Computed values

strontium iodide (SrI2) (space group C2/m) was studied in DFT (LDA), where its net spin moment equals 0.00 μB/atom.

the Co-Ga-Sn compound Co3GaSn2 (space group P6/mmm) (double counting: fixed, kelvin: 600) was studied in PBEsol+DMFT at 600 K with a fixed double counting, where its magnetic-ion contribution to the states at the poorer edge of the DMFT gap (0 if there is no gap or a wide band sets it) equals 0.0 %.

Within DFT-r2SCAN, Cs2TcF7 (space group P4/nmm) is found to have a calculated density of 3.71 g/cm3, an energy relative to competing phases of 160 meV per atom and an E_coh of 3.94 eV per atom.

AcNiO2F (space group I4/mcm) was studied in r2SCAN+U, where its computed band gap equals 3.57 eV.

the Y-Pt-Al compound Y4Pt7Al6 (space group Im-3m) was studied in DFT-PBE, where its calculated density equals 10.10 g/cm3, its E_coh equals 5.60 eV per atom and its electronic density of states at the Fermi level N(EF) equals 0.47 per eV per atom.

chromatite (calcium chromate) was studied in r2SCANh, where its computed band gap equals 3.48 eV.

FeNi (space group R-3m) was studied in DFT-r2SCAN, where its mean atomic volume equals 11.2 Å^3/atom. Measurements on FeNi (P4/mmm) find a volume of 11.49 Å³/atom (diffraction).

Within optB86b-vdW, PtTeSe (space group P3m1) is found to have a calculated density of 9.84 g/cm3, an energy relative to competing phases of 7 meV per atom and an electronic density of states at the Fermi level N(EF) of 0.35 per eV per atom.